Simulation summary

Crystal	Space group	System	Method	Result	observed
Y2NiRuHg2Zn6	R3m, #160	-	r²SCAN	net spin moment 0.00 μ_B/atom	-
InAlSnO4	Pc, #7	-	r²SCAN	net spin moment 0.00 μ_B/atom	-
Sr2Sc2O5	Pnma	-	r²SCAN	cell volume per atom 14.9 Å3/atom	-
AlHfBO5	C2/m, #12	-	r²SCAN	enthalpy of formation -3.22 eV per atom	-
Sb4Te3	R-3m, #166	-	G0W0 from HSE06 with spin-orbit coupling	E_inv (G0W0, negative for inverted bands) -1.02 eV; energy margin of the class assignment at the G0W0 level 0.80 eV; lasting inversion energy E_inv at the G_0W_0 level 0.00 eV	-
Bi2O3	P32	-	r²SCAN	cell volume per atom 20.7 Å3/atom	Bi2O3 (P-421c): volume 16.91 Å³/atom (diffraction)
Y2Ti2O7 (yttrium dititanate)	C2/m, #12	-	GGA-PBEsol	bulk modulus K 127 GPa	Y2Ti2O7 (Fd-3m): bulk modulus 204 GPa (high-pressure X-ray diffraction)
In3N	P-4m2, #115	-	r²SCAN	cell volume per atom 21.1 Å3/atom	-
C6H4N6Se2	P-1, #2	-	r2SCAN+D4	modulus of rigidity 10 GPa; modulus of elasticity in tension 24 GPa	-
LiMgZnCoMn2O8	Pmn21, #31	-	r2SCAN+U	modulus of rigidity 80 GPa; modulus of elasticity in tension 206 GPa	-
Ga2V5S8	P1, #1	-	r²SCAN	net spin moment 0.00 μ_B/atom	-
Ga5C	P-1, #2	-	r²SCAN	enthalpy of formation 0.06 eV per atom	-
PrZn3GaN4	P21/m, #11	spin-unpolarized	r²SCAN	density 6.72 g cm⁻³	-
Ta2WMn5Al	Imma	double counting: fixed, bands: r2scan, kelvin: 600	r2SCAN+DMFT at 600 K with a fixed double counting	magnetic-ion contribution to the states at the poorer edge of the DMFT gap (0 if there is no gap or a wide band sets it) 0.00 %	-
CuMnVSe4	P4122, #91	-	r2SCAN+rVV10	cell volume per atom 19.8 Å3/atom	-
Sc2Be3C3	P63/mmc, #194	-	r²SCAN	cell volume per atom 9.6 Å3/atom	-
Zr2Mo2Si	C2/m	-	r²SCAN	cell volume per atom 17.8 Å3/atom	-
Ti2Si5	Cmcm, #63	-	r²SCAN	theoretical energy gap 0.00 eV	-
PdO2 (palladium(IV) oxide)	P-3m1, #164	-	r2SCAN+rVV10	bulk modulus K 85 GPa	-
TiTcO4	P1, #1	-	r2SCAN+U	enthalpy of formation -2.39 eV per atom	-
BaGeO2(SO4)	P-1, #2	-	r²SCAN	enthalpy of formation -2.16 eV per atom	-
PbZn(OH)6	R-3	-	r2SCAN+rVV10	density 5.12 g cm⁻³; cohesive energy 3.72 eV per atom	-
Mn2CrSbS6	C2/m, #12	-	r2SCAN+rVV10	enthalpy of formation -0.74 eV per atom	-
Mg4Fe4Co2AlGe6	Cmm2, #35	-	r²SCAN	enthalpy of formation -0.07 eV per atom	-